Simulation summary

tetragonal La1 O6 Ta1 Zr1 (P4₂nm)
functional: PBEsol
remark: without LO-TO splitting
highest-frequency Γ mode without LO–TO splitting: 799 cm^-1

monoclinic As2 Cs1 Pb2 Rb1 (C2/m)
functional: HSE06
remark: without LO-TO splitting
highest-frequency Γ mode without LO–TO splitting: 181 cm^-1

monoclinic Cs1 K1 Li2 O2 (Cm)
functional: PBEsol
remark: without LO-TO splitting
highest-frequency Γ mode without LO–TO splitting: 664 cm^-1

Ti2CuAl3 (R-3m), +0.75% biaxial strain in the (11-20) plane
functional: HSE06
remark: without LO-TO splitting
highest-frequency Γ mode without LO–TO splitting: 518 cm^-1

rhombohedral P2 Rb4 Sn1 (R3̄m)
functional: SevenNet-0 (machine-learned potential)
remark: without LO-TO splitting
highest-frequency Γ mode without LO–TO splitting: 340 cm^-1

MgO (Fm-3m), +0.8% uniaxial strain along [110]
functional: r²SCAN
remark: without LO-TO splitting
highest-frequency Γ mode without LO–TO splitting: 408 cm^-1
experiment: unstrained MgO (rocksalt, Fm-3m): highest zone-centre phonon 396.5 cm⁻¹ (single crystal, 295 K, infrared reflectance)

tetragonal Fe2 P2 Y1 (I4/mmm)
functional: HSE06
remark: without LO-TO splitting
highest-frequency Γ mode without LO–TO splitting: 429 cm^-1

SnPt3Te8 (C2/m)
functional: r²SCAN+D3(BJ)
remark: without LO-TO splitting
highest-frequency Γ mode without LO–TO splitting: 176 cm^-1

cubic Ag3 Na1 S4 Zr1 (P4̄3m)
functional: r²SCAN
remark: without LO-TO splitting
highest-frequency Γ mode without LO–TO splitting: 364 cm^-1

cubic Co1 Ru7 (Fm3̄m)
functional: r²SCAN
remark: without LO-TO splitting
highest-frequency Γ mode without LO–TO splitting: 205 cm^-1

orthorhombic Pt2 W1 (Immm), +3% biaxial strain in the (001) plane, other dimensions held
functional: HSE12
remark: without LO-TO splitting
highest-frequency Γ mode without LO–TO splitting: 183 cm^-1

trigonal As3 B4 Ga2 Sb3 (P3m1), +2% biaxial strain in the (0001) plane, other dimensions held
functional: PBEsol
remark: without LO-TO splitting
highest-frequency Γ mode without LO–TO splitting: 631 cm^-1

orthorhombic Ag1 S1 Se1 Y1 (Cmm2)
functional: PBEsol
remark: without LO-TO splitting
highest-frequency Γ mode without LO–TO splitting: 298 cm^-1

tetragonal Ga1 In1 S4 Zn1 (I4̄)
functional: r²SCAN
remark: without LO-TO splitting
highest-frequency Γ mode without LO–TO splitting: 361 cm^-1

tetragonal Co3 Fe2 Mn1 (P4/mmm)
functional: HISS
remark: without LO-TO splitting
highest-frequency Γ mode without LO–TO splitting: 299 cm^-1

Cu2Al3 (P-3m1), +2.4% shear strain between [11-20] and [0001]
functional: PET-OMat-S (machine-learned potential)
remark: without LO-TO splitting
highest-frequency Γ mode without LO–TO splitting: 346 cm^-1

AlBN2 (Cm)
functional: rev-vdW-DF2
remark: without LO-TO splitting
highest-frequency Γ mode without LO–TO splitting: 1115 cm^-1

monoclinic ordered Ta₀.₅Nb₀.₅As₂ (Cm), -1.5% uniaxial strain along [001]
functional: MACE-MPA-0 (machine-learned potential)
remark: without LO-TO splitting
highest-frequency Γ mode without LO–TO splitting: 262 cm^-1

tetragonal Ga1 Ni2 Pt1 (I4̄m2)
functional: r²SCAN
remark: without LO-TO splitting
highest-frequency Γ mode without LO–TO splitting: 244 cm^-1

orthorhombic C4 Si3 Ti1 (Amm2), -2% biaxial strain in the (001) plane
functional: PBEsol
remark: without LO-TO splitting
highest-frequency Γ mode without LO–TO splitting: 828 cm^-1

TlCdRhF6 (P312)
functional: r²SCAN
remark: without LO-TO splitting
highest-frequency Γ mode without LO–TO splitting: 505 cm^-1

orthorhombic Cu1 I2 Rb3 (Immm), +0.5% biaxial strain in the (001) plane
functional: r²SCAN
remark: without LO-TO splitting
highest-frequency Γ mode without LO–TO splitting: 80 cm^-1

rhombohedral caesium lead bromide (R3̄c)
functional: MACE-MPA-0+D3(BJ) (machine-learned potential)
remark: without LO-TO splitting
highest-frequency Γ mode without LO–TO splitting: 154 cm^-1

orthorhombic Ba1 Ca1 O6 Pt2 (Amm2)
functional: r²SCAN
remark: without LO-TO splitting
highest-frequency Γ mode without LO–TO splitting: 673 cm^-1